First-principles data

r2SCANh run on CoMnF4(100) surface in Cmmm, 10.1 Å thin film (remark: not the ground state) finished: largest spin moment on one atom = 4.262 μB
r2SCAN meta-GGA run on Sr2CrO4Cl in Pbcm finished: largest spin moment on one atom = 0.746 μB
DFT (PBE) run on ZnCo3F8 in P2/m finished: largest spin moment on one atom = 2.641 μB
DFT (PBEsol) run on Ru2CeSi2 in I4/mmm finished: largest spin moment on one atom = 0.000 μB
DFT (PBE) run on CrAuO2 in R-3m finished: largest spin moment on one atom = 2.702 μB
DFT (PBE) run on Sr2Co2O5 in P4/mmm finished: largest spin moment on one atom = 2.106 μB [experimental value: SrCoO2.5 (Ima2): ordered moment 3.12 μB (for Co, give or take 0.13, the larger of two, on the octahedral site, at 10 K, by neutron diffraction, on a powder)]
DFT (PBEsol) run on VSe2, substitutional Br on the Se site in a sheet, Br doping level: 7.14% (remark: doubtful) finished: largest spin moment on one atom = 1.507 μB
RPBE run on MoCoSi in F-43m, (110) surface, 9.7 Å film finished: largest spin moment on one atom = 0.004 μB
DFT (PBE) run on pyrophanite (MnTiO3) in R-3 finished: largest spin moment on one atom = 4.315 μB [experimental value: ordered moment 4.55 μB (trigonal, for Mn, 4.2 K)]
PBE+D3(BJ) run on VF4 in P21/c finished: largest spin moment on one atom = 0.976 μB
RPBE run on KLiMnO2 in C2/m finished: largest spin moment on one atom = 4.312 μB
r2SCAN+rVV10 run on CdCl2-type CoCl2, nanosheet, 1-layer finished: largest spin moment on one atom = 2.603 μB
r2SCAN meta-GGA run on CsCl-type CoSi in Pm-3m finished: largest spin moment on one atom = 0.979 μB
PBE+D3(BJ) run on ZnSiN2 in P3m1, neutral vacancy on the N sublattice (next to 1 Si), 36-atom host supercell finished: largest spin moment on one atom = 0.242 μB
DFT (PBE) run on Sn2Se3S, substitutional Al on the Sn site (next to 6 Se) in a sheet, 1 out of 12 finished: largest spin moment on one atom = 0.044 μB
DFT (PBEsol) run on FeNaCs2F6(110) surface in Fm-3m, 9.2 Å thin film finished: largest spin moment on one atom = 4.125 μB